Calculated properties

- PbCdAu₃ [P3m1, no. 156]: revPBE atomic volume 23.9 A^3/atom
- SnGeSi2O8 [P1]: DFT (PBE) atomic volume 20.5 A^3/atom
- CoB [Cmcm, no. 63]: SevenNet-l3i5 (machine-learned potential) atomic volume 7.8 A^3/atom; vs expt.: CoB (Pnma): volume 7.86 Å³/atom (diffraction)
- FeMn [P4/mmm, no. 123]: DFT-LDA (remark: doubtful) atomic volume 9.9 A^3/atom
- AlGa₂P₂Sb [P3m1, no. 156]: DFT (PBEsol) atomic volume 22.8 A^3/atom
- zinc-blende ZnO: PET-MAD-S 1.6 (machine-learned potential) atomic volume 11.8 A^3/atom; vs expt.: ZnO (P63mc): volume 11.90 Å³/atom (293 K, diffraction)
- LiYSi [P6̄2m, no. 189]: optB88-vdW atomic volume 20.0 A^3/atom
- Pd₃TaTi₂Si₃ [Amm2, no. 38]: DFT (r2SCAN) atomic volume 14.9 A^3/atom
- Ge: DFT (r2SCAN) atomic volume 22.9 A^3/atom; vs expt.: volume 22.63 Å³/atom (diffraction)
- AlPb3 [Pm-3m]: PET-MAD-S 1.6 (machine-learned potential) atomic volume 28.8 A^3/atom
- ordered Zn₀.₅Cd₀.₅O [P4̄m2, no. 115]: DFT (r2SCAN) atomic volume 13.9 A^3/atom
- Pt₂Pd₄La₉ [P1, no. 1]: SevenNet-l3i5 (machine-learned potential) atomic volume 28.3 A^3/atom
- Ag: WC atomic volume 17.0 A^3/atom; vs expt.: volume 16.87 Å³/atom (diffraction)
- ordered Ga₀.₅Al₀.₅Sb [R3m, no. 160]: DFT (PBE) atomic volume 30.1 A^3/atom
- HfSiO₄ [Cmmm, no. 65]: DFT (PBEsol) atomic volume 10.2 A^3/atom; vs expt.: HfSiO4 (I41/amd): volume 10.73 Å³/atom (diffraction)
- ordered InP₀.₅Sb₀.₅ [R3m, no. 160]: PET-OMAD-S (machine-learned potential) atomic volume 29.8 A^3/atom
- NiCu2Al [F-43m]: DFT (r2SCAN) atomic volume 11.7 A^3/atom
- CoThSi₃ [I4mm, no. 107]: SevenNet-l3i5 (machine-learned potential) atomic volume 16.6 A^3/atom
- CdHgZn3S5 [R3m]: PET-OMAD-S (machine-learned potential) atomic volume 21.4 A^3/atom
- La₃Te₂S [I4/mmm, no. 139]: PET-OMAD-S (machine-learned potential) atomic volume 30.0 A^3/atom
- ordered Ge₀.₅Si₀.₅C [P3m1, no. 156]: DFT (PBE) atomic volume 11.4 A^3/atom
- Ta₂YLaO₈ [C2, no. 5]: DFT (PBE) atomic volume 13.3 A^3/atom
- Si₄GeC₃ [P4̄3m, no. 215]: DFT (PBEsol) atomic volume 12.6 A^3/atom
- YNi2B2C [I4/mmm]: MACE-MPA-0 (machine-learned potential) atomic volume 10.8 A^3/atom
- B2 CsBr: DFT (PBE) atomic volume 42.1 A^3/atom
- CdCl2-type CoCl₂ [R3̄m, no. 166]: rVV10 atomic volume 20.8 A^3/atom; vs expt.: volume 21.09 Å³/atom (diffraction)
- SiSSe [P3m1, no. 156]: PBE+D3(BJ) atomic volume 19.3 A^3/atom
- ZrTi3GaAl3 [Pm]: MACE-MPA-0 (machine-learned potential) atomic volume 16.8 A^3/atom
- Al₆WTi [P4/mmm, no. 123]: DFT (r2SCAN) atomic volume 15.1 A^3/atom
- Pt₄Pd₂Ge₃ [Amm2, no. 38]: DFT-LDA atomic volume 14.7 A^3/atom
- Li₄B₂O₅ [C2/c, no. 15]: MACE-MPA-0 (machine-learned potential) atomic volume 9.3 A^3/atom
- In [P6₃/mmc, no. 194]: PBEsol+D3(BJ) atomic volume 24.1 A^3/atom; vs expt.: In (I4/mmm): volume 26.02 Å³/atom (diffraction)